Simulation summary

Formula & Space group & Method & Result & experimental value \\
\hline
cubic thallium monoiodide & - & r2SCAN+D3 & unit cell dimension a 4.204 Å & a = 4.2 Å (cP2) \\
α-beryllium monoxide & - & r²SCAN & unit cell dimension a 2.690 Å; lattice parameter c 4.370 Å & a = 2.698, c = 4.376 Å (wurtzite) \\
Ba3Ta2Se9 & P21/c & vdW-DF3-opt2 & unit cell dimension a 7.312 Å; lattice constant b 12.340 Å; lattice parameter c 17.531 Å; lattice parameter β 97.35 deg & a = 7.358, b = 12.374, c = 17.593 Å (monoclinic Ba3TM2Se9 type, 273 K, single-crystal XRD, on the paper's own axes) \\
Er3Al5O12 & Ia-3d & r2SCAN+D3 & unit cell dimension a 11.899 Å & a = 11.962 Å (garnet) \\
K2O2 & Cmce & vdW-DF3-opt2 & unit cell dimension a 6.701 Å; lattice constant b 6.932 Å; lattice parameter c 6.411 Å & a = 6.736, b = 7.001, c = 6.479 Å (diffraction, on the paper's own axes) \\
Co2TiSi & Fm-3m & r2SCANh & unit cell dimension a 5.713 Å & a = 5.743 Å \\
barium indium oxide (BaIn₂O₄) & P2₁/c & r2SCAN+D3 & unit cell dimension a 10.386 Å; lattice constant b 5.831 Å; lattice parameter c 14.424 Å; lattice parameter β 109.97 deg & - \\
Cs2HfF6 & P-3m1 & PBE0 & unit cell dimension a 6.471 Å; lattice parameter c 5.089 Å & a = 6.39, c = 5 Å (diffraction) \\
antifluorite dipotassium selenide & - & rev-vdW-DF2 & unit cell dimension a 7.649 Å & a = 7.692 Å (antifluorite) \\
Ba₅B₃O₉F & Pnma & BEEF-vdW & unit cell dimension a 7.736 Å; lattice constant b 15.119 Å; lattice parameter c 10.410 Å & a = 7.608, b = 14.83, c = 10.287 Å (293 K, diffraction, on the paper's own axes) \\
Ca₅B₃O₉F & Cm & r²SCAN & unit cell dimension a 8.118 Å; lattice constant b 16.031 Å; lattice parameter c 3.531 Å; lattice parameter β 100.79 deg & a = 8.129, b = 16.051, c = 3.539 Å (diffraction structure determination, on the paper's own axes) \\
Mn3B4 & Immm & revPBE+D3 & unit cell dimension a 2.924 Å; lattice constant b 2.937 Å; lattice parameter c 12.540 Å & a = 2.96, b = 3.032, c = 12.86 Å (diffraction, on the paper's own axes) \\
A15 PbNb₃ & Pm3̄n & AM05 & unit cell dimension a 5.301 Å & a = 5.27 Å (Cr3Si type) \\
epsilon-iron monosilicide & - & revPBE+D3 & unit cell dimension a 4.377 Å & a = 4.489 Å (B20, 298 K) \\
Pd2Ga & Pnma & SCAN & unit cell dimension a 5.521 Å; lattice constant b 4.039 Å; lattice parameter c 7.764 Å & a = 5.493, b = 4.064, c = 7.814 Å (diffraction, on the paper's own axes) \\
perovskite potassium trifluorocuprate(II) & I4/mcm & r2SCANh & unit cell dimension a 5.831 Å; lattice parameter c 7.803 Å & a = 5.855, c = 7.852 Å (tetragonal distorted perovskite, X-ray diffraction) \\
Bi₇O₅F₁₁ & C2 & r2SCANh & unit cell dimension a 13.537 Å; lattice constant b 5.528 Å; lattice parameter c 9.154 Å; lattice parameter β 95.79 deg & a = 13.524, b = 5.529, c = 9.189 Å (293 K, powder X-ray diffraction, on the paper's own axes) \\
vanadium germanide (V₅Ge₃) & I4/mcm & PBE+D3 & unit cell dimension a 9.459 Å; lattice parameter c 4.769 Å & a = 9.55, c = 4.83 Å (W5Si3 type) \\
fluorite-type lanthanum dihydride & Fm3̄m & rev-vdW-DF2 & unit cell dimension a 5.634 Å & a = 5.663 Å (cubic, 0 K) \\
RbH₃Se₂O₆ & P2₁2₁2₁ & LDA & unit cell dimension a 5.767 Å; lattice constant b 5.973 Å; lattice parameter c 17.250 Å & a = 5.919, b = 6.252, c = 17.951 Å (diffraction, on the paper's own axes) \\
alpha-KNO3 & Pnma & LDA & unit cell dimension a 5.915 Å; lattice constant b 5.272 Å; lattice parameter c 8.953 Å & a = 6.431, b = 5.414, c = 9.166 Å (298 K, diffraction, on the paper's own axes) \\
cubic silicon diphosphate & Pa3̄ & BEEF-vdW & unit cell dimension a 7.719 Å & a = 7.48 Å (K6_1 type) \\
rhombohedral perovskite lanthanum aluminium oxide & - & GGA-PBE & unit cell dimension a 5.413 Å; lattice parameter c 13.194 Å & a = 3.788 Å (pseudocubic, single crystal, pseudocubic cell) \\
CrB-type PtZr & - & optB86b-vdW & unit cell dimension a 3.423 Å; lattice constant b 10.356 Å; lattice parameter c 4.289 Å & - \\